Computed values

1. zinc-blende AgBr: PBE+D3(BJ) Hill-averaged shear modulus GH 1.82 GPa, Young's modulus (Voigt–Reuss–Hill average) 5.35 GPa, elastic stiffness constant C11 32.83 GPa, elastic stiffness constant C12 31.50 GPa, elastic stiffness constant C44 3.46 GPa; vs experimental value: AgBr (Fm-3m): shear modulus = 8.8 GPa, Young's modulus = 25.3 GPa
2. Cr3O (space group P-31c, trigonal), under uniaxial strain of +1.2% in the [0001] direction: DFT-PBEsol lattice parameter along the a axis 4.520 Å, unit-cell parameter c 9.011 Å, volumetric mass density 7.165 g cm⁻³, average nearest-neighbor distance ⟨dNN⟩ 1.985 Å, distance from oxygen to the closest atom in its first coordination shell 1.983 Å, longest O bond length in the first coordination shell 2.003 Å
3. GdLaPd4 (space group F-43m, cubic): DFT (LDA) largest local magnetic moment (spin contribution) 6.858 Bohr magnetons
4. In3GaSe3S (space group P3m1, trigonal), +1.5% (0001) biaxial strain: PBE+D3(BJ) strain along the (0001) plane normal -0.973 %
5. MoSi2-type AlAu2 (space group I4/mmm, tetragonal): DFT-PBEsol (remark: doubtful) unit-cell parameter c 8.834 Å
6. MgAl2S4 (space group Fd-3m, cubic): DFT-PBEsol V/N 18.7 Å³/atom; vs experimental value: MgAl2S4 (Pnma): volume = 19.10 Å³/atom (diffraction)
7. NbWS2Te2, sheet, biaxially strained in plane by +1%: DFT-r2SCAN (remark: doubtful) work function φ 4.96 eV
8. SiC (space group Cm, monoclinic): DFT-PBE density of states within about 0.2 eV of the Fermi energy 0.224 states/eV per atom
9. Mg3ZnSn2O8 (space group R-3m): mBJ (remark: doubtful) orientationally averaged effective hole mass (harmonic average) 2.190 mₑ
10. ordered Sn0.25Si0.75O2 (space group P3m1, trigonal): DFT-PBEsol orientationally averaged effective hole mass (harmonic average) 1.916 mₑ
11. SnGe (space group P63mc): DFT-PBE energy relative to the Cm phase -32.46 meV/atom
12. ordered In0.6Al0.4Sb (space group C2, monoclinic): TPSS conduction-band effective mass 0.04 mₑ
13. InGa2N3 (space group P3m1, trigonal): DFT-PBEsol orientationally averaged effective hole mass (harmonic average) 0.333 mₑ
14. paraelectric SnPS3: MACE-MPA-0 (machine-learned potential) V/N 24.7 Å³/atom; vs experimental value: volume = 22.66 Å³/atom (diffraction)
15. Tl2Ga2SeTe3 (space group Pmm2, orthorhombic), 4.5 GPa: SCAN theoretical band gap Eg 0.00 eV
16. Li2FeO3 (space group Cmc21): PBEsol0 (remark: doubtful: the step to a band edge, which was taken from another method's bands, may not hold here) theoretical band gap Eg 2.94 eV